Calculated properties

We ran DFT (r2SCAN) on NaLi$_2$LaBi$_2$ [No. 164] and found that its formation enthalpy is -0.87 eV per atom.

When TlBa$_2$NbO$_6$ [No. 12] is calculated with hybrid DFT (HSE06), the theoretical minimum direct band gap is 3.76 eV.

We ran vdW-DF3-opt2 on CdCl2-type CdBr2 [R-3m] and found that its net spin moment is 0.00 μB per atom.

We ran DFT (r2SCAN) on MnPtAl [P63/mmc] and found that its net spin moment is 1.34 μB per atom.

We ran r2SCAN+U on CoSiF8 [C2/m] and found that its largest atomic magnetic moment is 2.28 μ_B, its magnetic polarization J is 0.00 T and its energy change from FM to the most stable non-FM ordering is -1 meV per magnetic atom.

We ran DFT-PBE on CsFeF$_3$ [No. 44] and found that its largest atomic magnetic moment is 3.40 μ_B, its magnetic polarization J is 0.49 T and its energy change from FM to the most stable non-FM ordering is 3 meV per magnetic atom. As measured, CsFeF3 (6H, P63/mmc) has a saturation moment per atom of 0.28 μB.

When CdHfBr$_6$ [No. 146] is calculated with HSE06+D3, the net spin moment is 0.00 μB per atom.

When LaMoN$_3$ [No. 161] is calculated with DFT (r2SCAN), the formation enthalpy is -1.10 eV per atom.

We ran DFT-PBE on SrBe$_3$O$_4$ [No. 190] (no spin) and found that its formation enthalpy is -2.75 eV per atom.

When MnF3 [C2/c] is calculated with r2SCAN+U, the volume is 12.7 Å³ per atom. Measurements on it find a volume of 12.55 Å³/atom (diffraction).

When Zn2CoWO6 [R3] is calculated with r2SCAN+U, the crystallographic density D$_x$ is 7.26 g/cc and the decomposition energy (negative if stable) is 56 meV atom⁻¹.

When MgPo (magnesium polonide) [No. 186] is calculated with DFT (r2SCAN), the theoretical band gap is 1.78 eV.

We ran DFT (r2SCAN) on Yb$_3$Tl [No. 221] and found that its shear modulus G is 21.5 GPa and its E-modulus is 53 GPa.

When LiCrTcO$_4$ [No. 91] is calculated with r2SCAN+U, the net spin moment is 0.00 μB per atom.

We ran r2SCAN+U on Sr$_2$NiTeO$_6$ [No. 225] and found that its formation enthalpy is -2.22 eV per atom.

We ran DFT-PBE on ScNi$_3$B$_2$ [No. 191] and found that its volume is 10.5 Å³ per atom.

When K$_4$MnN$_3$ [No. 162] is calculated with DFT (r2SCAN), the volume is 25.3 Å³ per atom.

We ran DFT-PBE on CaAuIn$_2$ [No. 63] and found that its crystallographic density D$_x$ is 7.94 g/cc, its decomposition energy (negative if stable) is -23 meV atom⁻¹, its cohesive energy (E$_{coh}$) is 2.93 eV per atom and its density of states at the Fermi level is 0.30 per eV per atom.

When KMoS$_2$ [No. 13] is calculated with DFT (r2SCAN), the net spin moment is 0.00 μB per atom.

When Y$_2$Pt$_3$Al [No. 164] is calculated with the learned potential PET-MAD, at its own relaxed structure and not DFT's, the equilibrium volume predicted by a machine-learned interatomic potential is 20.62 Å³ per atom, the MLIP formation energy (MLIP-relaxed structures) is -1.218 eV per atom and the formation energy with respect to competing phases, with relaxations and energies from the same ML interatomic potential is 99 meV atom⁻¹.

We ran DFT (r2SCAN) on SrCu2Ge2 [P4/nmm] and found that its formation enthalpy is -0.36 eV per atom.

We ran evGW0 from r2SCAN on rock-salt rubidium chloride and found that its minimum direct band gap (evGW0) is 8.68 eV. Measurements on it find a band gap of 8.2 eV (NaCl type).

When Ca2YSbO6 [R3] is calculated with r2SCANh, the theoretical band gap is 5.57 eV.

We ran DFT (r2SCAN) on CeCu2Al5 [Immm] (remark: the magnetic order is undecided) and found that its net spin moment is 0.00 μB per atom.